* akermanite dicalcium magnesium disilicate: r2SCAN+rVV10 shear modulus 43 GPa, Young's modulus 112 GPa
* Pb2HfF8 (space group C2/m, #12): r²SCAN formation energy -3.25 eV/atom
* NbPd2Te3 (space group P21/m, #11): optB86b-vdW volume 24.3 Å³/atom
* Ag2SnTe2Se (space group Cmc21), neutral Ag vacancy: r2SCAN+rVV10 change of the net moment by a vacancy 0.00 μB
* LiAlGeTe4 (space group I-4, #82): HSE06 calculated least direct gap 2.08 eV, calculated band gap with spin-orbit coupling 1.08 eV
* half-Heusler HfIrSb (space group F-43m): r²SCAN bulk modulus 169 GPa
* chalcopyrite BeGeAs2: evGW0 from r2SCAN least direct gap by evGW0 1.95 eV
* LuScO2 (space group R-3m), (01-12) surface: r²SCAN (remark: on (01−12), next to Lu and Sc) energy of H2's fragments side by side in r2SCAN -1.88 eV
* BaRhAs (space group P213): r²SCAN density 6.99 g/cm³, energy above competing phases -77 meV/atom, cohesive energy 4.47 eV/atom, states at Fermi level 0.27 per eV per atom
* S12A7 (Sr12Al14O33) (space group I-4, #82), Cu in an interstitial position: r2SCAN, against HSE06's band edges defect's donor level, below the conduction-band bottom 0.46 eV, defect's acceptor level, above the valence-band top 2.37 eV, defect's deepest level, from the nearer band edge 0.46 eV
* yttrium niobate (YNbO4) (space group P2/c, #13): HSE06 volume 12.2 Å³/atom [expt.: YNbO4 (C2/c): volume 12.22 Å³/atom (diffraction)]
* LiHfSe2 (space group P-3m1): r²SCAN bulk modulus 58 GPa
* ScHf (space group P-6m2), (11-20) surface: PBEsol work function 3.19 eV
* CaSiP2 (space group P41212, #92): DD-RSH-CAM calculated excess of the least direct gap over the band gap by DD-RSH-CAM 0.00 eV
* (212) Pd13Se2 surface (space group P-1, #2): r²SCAN surface energy 1.18 J/m2
* alpha-ThSi2-type LaGe2 (space group I41/amd), (110) surface: r²SCAN surface energy 0.67 J/m2
* AgInSeS (space group Cc), (20-1) surface: r2SCAN+rVV10 surface energy 0.52 J/m2
* Sn4SeBr6 (space group Cm, #8): r2SCAN+rVV10 volume 30.3 Å³/atom
* Sr12Lu23SbO48 (space group Cm, #8): r²SCAN density 8.34 g/cm³, energy above competing phases 52 meV/atom, cohesive energy 6.62 eV/atom
* Y2CuGe (space group Amm2, #38): RPA on RPBE's orbitals, for r2SCAN's lowest face surface energy by the RPA 1.05 J/m²
* 4H-SiC (space group P63mc), Ru on Si's site: r2SCAN, against HSE06's band edges defect's donor level, below the conduction-band bottom 2.22 eV, defect's acceptor level, above the valence-band top 2.83 eV, defect's deepest level, from the nearer band edge 0.92 eV
* Hg3BeTe4 (space group P-43m), interstitial Pd: r2SCAN+rVV10 binding energy of one added Pd atom -0.59 eV, volume that one added Pd atom takes up 8.6 Å³, change of the cell's net moment with one Pd atom added 0.00 μB
* Cu2BeSnSe4 (space group I-4, #82): r2SCAN+rVV10 formation energy -0.48 eV/atom
* (001) Zr4GaC2 surface (space group Cmcm, #63): PBEsol surface energy 2.00 J/m2
* Zr10Si3Sb3 (space group P-62m), interstitial P: r²SCAN binding energy of one added P atom 3.73 eV, volume that one added P atom takes up 8.6 Å³, change of the cell's net moment with one P atom added 0.00 μB
* ordered GaSb0.125As0.875 (space group F-43m, #216): r²SCAN density 5.32 g/cm³, energy above competing phases 18 meV/atom, cohesive energy 3.24 eV/atom
* Nd3Zn4Si4 (space group Immm): r²SCAN density 6.25 g/cm³, energy above competing phases 5 meV/atom, states at Fermi level 0.28 per eV per atom
* (31-40) RbMo3S3 surface (space group P63/m, #176): r²SCAN work function 3.24 eV
* Zr3O3N2 (space group Cmcm, #63): r²SCAN calculated band gap 3.25 eV
* SbSi3Te6 (space group P21/m, #11): r2SCAN+rVV10 formation energy 0.07 eV/atom
* zinc-blende sodium chloride: r²SCAN volume 29.4 Å³/atom [expt.: NaCl (Fm-3m): volume 22.43 Å³/atom (diffraction)]
* antiperovskite Ca3BiN (space group Pm-3m, #221): r²SCAN volume 23.3 Å³/atom [expt.: volume 23.36 Å³/atom (diffraction)]